We ran SCAN on Ti4C (Pm-3m) and found that its volume per atom is 15.0 Å^3/atom.
When cadmium selenide (CdSe) (#160) is calculated with AM05, the volume per atom is 28.6 Å^3/atom. In the lab, CdSe (P63mc) shows a volume of 28.05 Å³/atom (diffraction).
We ran r²SCAN on YScZn6 (P4/mmm) and found that its volume per atom is 16.7 Å^3/atom.
When Ga2AlAs3 (I-4m2) (-1% biaxial strain in the (001) plane) is calculated with GGA-PBEsol, the volume per atom is 22.5 Å^3/atom.
When LaGaSi (I41md) is calculated with PET-OMAD-S (machine-learned potential), the volume per atom is 21.7 Å^3/atom.
We ran optB88-vdW on Mo<sub>2</sub>CuRh (#123) and found that its volume per atom is 14.3 Å^3/atom.
We ran r2SCAN+SOC on Rb<sub>3</sub>La<sub>3</sub>S<sub>3</sub>Te<sub>2</sub>Se (#8) and found that its volume per atom is 34.7 Å^3/atom.
We ran HSE on ordered NbAs<sub>0.125</sub>P<sub>0.875</sub> (#35) ((010) in-plane biaxial strain of +1.6%) and found that its volume per atom is 16.1 Å^3/atom.
When ordered Cs<sub>0.75</sub>Rb<sub>1.25</sub>S (#6) is calculated with mBEEF, the volume per atom is 39.1 Å^3/atom.
When Ba<sub>2</sub>LaNbO<sub>6</sub> (#87) is calculated with GGA-PBEsol, the volume per atom is 15.8 Å^3/atom. Measurements on Ba2LaNbO6 (C2/m) find a volume of 15.61 Å³/atom (300 K, diffraction).
When ZrSnO<sub>4</sub> (#65) (at 8 gigapascals) is calculated with HISS, the volume per atom is 11.9 Å^3/atom.
We ran r²SCAN on molybdenum phosphide (MoP) (#194) and found that its volume per atom is 14.5 Å^3/atom. As measured, MoP (P-6m2) has a volume of 14.35 Å³/atom (diffraction).